| formula | space group | case | theory | remark | result | observed |
|---|---|---|---|---|---|---|
| tetragonal Cd7Se5Te2 | I-4m2 | - | r2SCAN | - | cell length a 4.435 angstrom; c lattice constant 43.55 angstrom | - |
| cubic LiGaSi | F-43m | Zn_Ga, 1/16 substitution | r2SCAN | - | cell length a 5.823 angstrom; mean distance between the dopant and its 8 nearest neighbours 2.466 angstrom; relative change in volume per atom -0.388 % | - |
| monoclinic YSc5AlN7 | Cm | P_N (site 2 of 7), 1/14 substitution | r2SCAN | - | cell length a 14.38 angstrom; lattice parameter b 3.233 angstrom; c lattice constant 8.018 angstrom; mean distance between the dopant and its 6 nearest neighbours 2.490 angstrom; relative change in volume per atom 5.938 % | - |
| monoclinic TiV5 | C2/m | - | r2SCAN | - | cell length a 4.348 angstrom; lattice parameter b 12.67 angstrom; c lattice constant 3.025 angstrom | - |
| rhombohedral KErTe2 | R-3m | - | PBEsol | - | cell length a 4.420 angstrom; c lattice constant 24.35 angstrom; density ρ 5.582 g/cm3; average nearest-neighbour interatomic distance 3.166 angstrom; smallest interatomic separation 3.061 angstrom | a = 4.41, c = 24.27 Å (diffraction) |
| cubic Pt7Cu | Fm-3m | Re_Pt (next to 12 Pt), 1/28 substitution | r2SCAN | - | cell length a 7.797 angstrom; mean distance between the dopant and its 12 nearest neighbours 2.716 angstrom; relative change in volume per atom -0.334 % | - |
| HPbOI | Pnma | - | HSE06 | - | cell length a 7.922 angstrom; lattice parameter b 4.239 angstrom; c lattice constant 10.66 angstrom; density ρ 6.517 g/cm3; average nearest-neighbour interatomic distance 1.836 angstrom; smallest interatomic separation 0.965 angstrom | a = 7.824, b = 4.211, c = 10.472 Å (diffraction, on the paper's own axes), density 6.827 g/cm³ (iodolaurionite, single crystal, 288 K, specific gravity) |
| Cs2PtH4 | P42/mnm | - | HSE06 | - | cell length a 6.203 angstrom; c lattice constant 8.887 angstrom; density ρ 4.515 g/cm3; average nearest-neighbour interatomic distance 2.081 angstrom; smallest interatomic separation 1.651 angstrom | - |
| Ta2CS2 | - | vanadium dopant on a Ta site in a sheet, 1/14 substitution | r2SCAN | - | cell length a 3.273 angstrom; thickness t measured between outermost atomic centres 5.591 angstrom; mean distance between the dopant and its 6 nearest neighbours 2.305 angstrom; areal strain based on area per atom -0.777 % | - |
| Yb5Si3 | P63/mcm | - | r2SCAN | - | cell length a 8.509 angstrom; c lattice constant 6.418 angstrom; density ρ 7.835 g/cm3; average nearest-neighbour interatomic distance 2.941 angstrom; smallest interatomic separation 2.885 angstrom | a = 8.265 Å (Mn5Si3 type), density 8.682 g/cm³ (X-ray) |
| cubic Laves phase TiCr2 | - | Lu_Ti, 1/8 substitution | r2SCAN | - | cell length a 6.871 angstrom; mean distance between the dopant and its 16 nearest neighbours 2.915 angstrom; relative change in volume per atom 2.153 % | - |
| tetragonal VPt9Pd2 | P4/mmm | Cr_V, 1/4 substitution | r2SCAN | - | cell length a 3.908 angstrom; c lattice constant 11.79 angstrom | - |
| Li3AlGa2O6 | C2/m | Pb substituting for Li (site 2 of 2), 1 in 12 | r2SCAN | - | cell length a 5.054 angstrom; lattice parameter b 8.769 angstrom; c lattice constant 5.255 angstrom; mean distance between the dopant and its 6 nearest neighbours 2.402 angstrom; relative change in volume per atom 8.485 % | - |
| rutile RuO2 | - | N_O, 25% N substitution | r2SCAN | - | cell length a 4.531 angstrom; c lattice constant 3.058 angstrom; mean distance between the dopant and its 3 nearest neighbours 1.919 angstrom; relative change in volume per atom 0.359 % | - |
| trigonal FrCu3S2 | P-3m1 | - | r2SCAN | - | cell length a 5.342 angstrom; c lattice constant 6.880 angstrom | - |
| monoclinic NbW3CN3 | Cm | Bi_W (next to 1 C and 5 N), 1/9 substitution | r2SCAN | - | cell length a 5.795 angstrom; lattice parameter b 5.876 angstrom; c lattice constant 5.870 angstrom; mean distance between the dopant and its 6 nearest neighbours 2.432 angstrom; relative change in volume per atom 4.710 % | - |
| tetragonal ScPd6Sb | P4/mmm | Ge_Sb, 1/4 substitution | r2SCAN | - | cell length a 5.602 angstrom; c lattice constant 4.014 angstrom; mean distance between the dopant and its 12 nearest neighbours 2.789 angstrom; relative change in volume per atom -1.036 % | - |
| wurtz-stannite MgCu2SiS4 | - | Ga_Cu, 1/8 substitution | HSE06 | - | cell length a 7.502 angstrom; lattice parameter b 6.651 angstrom; c lattice constant 6.245 angstrom; mean distance between the dopant and its 4 nearest neighbours 2.720 angstrom; relative change in volume per atom 2.576 % | - |
| hexagonal close-packed Mg | - | Pb_Mg, 1/36 substitution | r2SCAN | doubtful: the k-mesh, or the interpolation on it, may be too coarse | cell length a 3.186 angstrom; c lattice constant 5.131 angstrom | - |
| cubic Ir2NiGa | Fm-3m | - | r2SCAN | - | cell length a 5.957 angstrom | - |
| CaPd4Au8 | C2/m | - | r2SCAN | - | cell length a 10.76 angstrom; lattice parameter b 9.200 angstrom; c lattice constant 5.581 angstrom | - |
| 4H-CdBr2 | - | - | HSE06+D3 | - | cell length a 4.021 angstrom; c lattice constant 12.84 angstrom; density ρ 5.028 g/cm3; average nearest-neighbour interatomic distance 2.792 angstrom; mean layer spacing 6.422 angstrom | a = 3.985, c = 12.561 Å (Cd(OH)Cl type (C27)); CdBr2 (R-3m): density 5.19 g/cm³ (298 K) |
| Hf2Zr5C3N4 | Cm | - | r2SCAN | - | cell length a 5.663 angstrom; lattice parameter b 3.270 angstrom; c lattice constant 18.79 angstrom | - |
| ScAgGe | P-6m2 | Al substituting for Ge, 1 in 12 | r2SCAN | - | cell length a 4.342 angstrom; c lattice constant 6.899 angstrom; mean distance between the dopant and its 10 nearest neighbours 2.870 angstrom; relative change in volume per atom 0.155 % | - |